Calculated properties

Task: estimate the HSE06 with spin-orbit coupling result for Na2Pb3S4 (C2/m, monoclinic).
Answer: calculated energy band gap 1.8 eV

Q: What does HSE give for Cu2SnSe2S (Cmc21)?
A: The calculated energy band gap is 0.4 eV.

Q: What does GW (G0W0@r²SCAN) give for Al2BiSb (I-42d, tetragonal) (start: r²SCAN)?
A: The calculated energy band gap is 1.7 eV.

Task: estimate the HSE result for Y15FeGe16O56 (Cm, monoclinic).
Answer: calculated energy band gap 3.7 eV

Q: What does HSE give for Ag3AsSe4 (Pmn21)?
A: The calculated energy band gap is 0.8 eV.

Task: estimate the HSEsol result for SrGa2Te4 (Cccm, orthorhombic).
Answer: calculated energy band gap 1.0 eV
Measurements on SrGa2Te4 (I4/mcm) find a band gap of 0.93 eV (powder, 295 K, diffuse reflectance).

Task: estimate the r²SCANh result for Mg7HgZn8Si16As32 (I-4, tetragonal).
Answer: calculated energy band gap 1.9 eV

Q: What does r²SCAN give for monoclinic nickel diphosphide (C2/c, monoclinic)?
A: The calculated energy band gap is 0.5 eV.
Measurements on it find an optical gap of 0.73 eV (300 K, direct).

Q: What does HSE give for Ba3SrCa2W2O12 (P1, triclinic)?
A: The calculated energy band gap is 4.4 eV.

Q: What does HSE give for AcSb (Fm-3m, cubic)?
A: The calculated energy band gap is 0.1 eV.

Task: estimate the HSE result for SmGaTe2 (P21/m, monoclinic) (remark: 4f levels left out).
Answer: calculated energy band gap 1.3 eV

Task: estimate the HSE result for CdGaBO4 (Pnma).
Answer: calculated energy band gap 4.3 eV

Q: What does r²SCAN give for ScMn2Ga5 (I4/mmm)?
A: The calculated energy band gap is 0.0 eV.

Task: estimate the HSE result for gamma-calcium orthogermanate.
Answer: calculated energy band gap 5.5 eV

Task: estimate the HSE result for Cu2SnSeS2 (Cmc21, orthorhombic).
Answer: calculated energy band gap 0.6 eV

Q: What does r²SCAN give for SrCu4Au8 (I4/mmm, tetragonal)?
A: The calculated energy band gap is 0.0 eV.

Task: estimate the HSE result for Pb3TiO6 (Cmc21).
Answer: calculated energy band gap 2.0 eV

Task: estimate the r²SCAN+rVV10 result for tetragonal Ru2Si3 (P-4c2).
Answer: calculated energy band gap 0.5 eV
Experimentally, Ru2Si3 (P-4c2) has a band gap of 0.44 eV (tetragonal, high-temperature phase, above 1200 K, high-temperature resistivity).

Q: What does GW (G0W0@r²SCAN) give for InGaN2 (Pmc21, orthorhombic) (start: r²SCAN)?
A: The calculated energy band gap is 1.6 eV.
Measurements on In0.5Ga0.5N (alloy, wurtzite, P63mc) find a band gap of 1.75 eV (film, 295 K, optical absorption).

Q: What does HSE give for Cd24Zn7CrO32 (Cm, monoclinic)?
A: The calculated energy band gap is 0.0 eV.

Q: What does HSE give for SrMg3O4 (Pm-3m, cubic)?
A: The calculated energy band gap is 3.8 eV.

Q: What does HSE give for K2HoWO4(PO4) (Ibca, orthorhombic) (remark: 4f levels left out)?
A: The calculated energy band gap is 6.2 eV.

Q: What does HSE give for AgCuHgSiSe4 (I-4)?
A: The calculated energy band gap is 0.9 eV.

Q: What does HSE give for Ca5Sb2Te2 (C2/m)?
A: The calculated energy band gap is 1.1 eV.